Simulation summary

Cs2MgGe3Se8 [P212121] by revPBE (remark: it relaxed far from the starting structure) → heat of formation -0.72 eV per atom
cubic perovskite potassium metaniobate by BEEF-vdW → heat of formation -2.52 eV per atom; vs experiment: KNbO3 (orthorhombic perovskite, Amm2): formation enthalpy = -1336 kJ/mol (powder, 298 K, oxide melt solution calorimetry with thermochemical cycle)
caesium thiocyanate [Pnma, orthorhombic] by B3LYP (remark: it relaxed far from the starting structure) → heat of formation -0.54 eV per atom; vs experiment: formation enthalpy = -50 kcal/mol (298 K, thiocyanate)
AlB2-type MnB2 [P6/mmm] by BEEF-vdW, with its ensemble's spread → heat of formation -0.33 eV per atom; vs experiment: formation enthalpy = -0.325 eV/atom (298 K)
Re2C [P63/mmc, hexagonal] by HSE06+D3 → heat of formation -0.15 eV per atom
Swarts reagent [Ama2, orthorhombic] by HSE06, corrected for spin-orbit coupling → heat of formation -2.37 eV per atom; vs experiment: formation enthalpy = -915.5 kJ/mol (orthorhombic, 298 K)
CuInTe2 [I-42d] by vdW-DF-cx → heat of formation -0.19 eV per atom; vs experiment: formation enthalpy = -107.1 kJ/mol
LaRh [Cmcm, orthorhombic] by revPBE → heat of formation -0.72 eV per atom; vs experiment: formation enthalpy = -113 kJ/mol (298 K, high temperature calorimetry)
FeSi-type RuGe by rev-vdW-DF2 → heat of formation -0.24 eV per atom
cadmium tetraphosphide [P21/c, monoclinic] by MS2 → heat of formation -0.08 eV per atom
Pt2Al3 [P-3m1, trigonal] by optB88-vdW → heat of formation -1.03 eV per atom; vs experiment: formation enthalpy = -0.9846 eV/atom (quoted from the de Boer and Pretorius compilations)
MgCu2 [Fd-3m] by r2SCAN+D3 → heat of formation -0.12 eV per atom; vs experiment: formation enthalpy = -34.79 kJ/mol, or -0.1202 eV/atom (powder, solution calorimetry in liquid aluminium)
trinickel tellurate [R3, rhombohedral] by r2SCAN, corrected for spin-orbit coupling → heat of formation -1.17 eV per atom; vs experiment: formation enthalpy = -1265 kJ/mol, or -1.311 eV/atom (powder, 298 K, transpiration vapour pressure)
Be4B [P4/nmm] by r2SCAN+rVV10 → heat of formation -0.01 eV per atom; vs experiment: formation enthalpy = -18.8 kcal/mol (298 K)
LaAu2Ge2 [I4/mmm, tetragonal] by HSE06, corrected for spin-orbit coupling → heat of formation -0.67 eV per atom
calcite-type zinc(II) carbonate by DFT-r2SCAN → heat of formation -1.57 eV per atom; vs experiment: formation enthalpy = -812.78 kJ/mol (smithsonite, 298 K)
K3SmAs2S8 [C2/c, monoclinic] by BLYP → heat of formation -0.95 eV per atom
ScCu2 [I4/mmm, tetragonal] by optB88-vdW → heat of formation -0.31 eV per atom
Heusler Mn2VGa by MACE-MPA-0 (a learned potential that was trained on PBE), at its own relaxed structure and not DFT's → heat of formation -0.24 eV per atom
filled skutterudite CeFe4P12 [Im-3, cubic] by DFT-PBEsol → heat of formation -0.79 eV per atom
ilmenite iron titanium trioxide by PBE0 → heat of formation -2.59 eV per atom; vs experiment: formation enthalpy = -288.5 kcal/mol (ilmenite)
monazite cerium orthophosphate by SCAN → heat of formation -3.27 eV per atom; vs experiment: formation enthalpy = -1942.6 kJ/mol (monazite, 298 K)
cubic Laves phase LuAl2 by r2SCAN+rVV10 → heat of formation -0.55 eV per atom
Cs2Cd3Te4 [Ibam, orthorhombic] by r2SCAN, corrected for spin-orbit coupling → heat of formation -0.89 eV per atom